When AgCuTlInS4 (I-4) is calculated with LDA, the frequency of the lowest Γ-point optical mode (negative values denote imaginary frequencies) is 44.23 cm-1.

When YSc3Al4Sn4 (Cm) is calculated with r2SCAN, the average Sn-site bond length (9 nearest neighbors) is 2.971 Å.

When Zr2Ag3 (P4/nmm) ((100)-plane biaxial strain: +2%, cell clamped out of plane) is calculated with r²SCAN+SOC, the density of states within about 0.2 eV of the Fermi energy is 0.604 states/eV per atom.

We ran r2SCAN on Ba2PtZnN (P4/mmm) and found that its density of states within about 0.2 eV of the Fermi energy is 0.716 states/eV per atom.

In experiments on AlSb (F-43m), the volume is 28.86 Å³/atom (diffraction). We ran LDA on AlSb (P42/mnm) and found that its volume is 29.9 A^3/atom.

We ran revPBE0 on Zn2Cd2SSeTe2 (Fmm2) and found that its theoretical band gap is 2.11 eV.

When CaO2 (Cmcm) is calculated with HSE06, the volume is 14.2 A^3/atom.

We ran HSE06 on NbW3 (Immm) and found that its volume is 16.2 A^3/atom.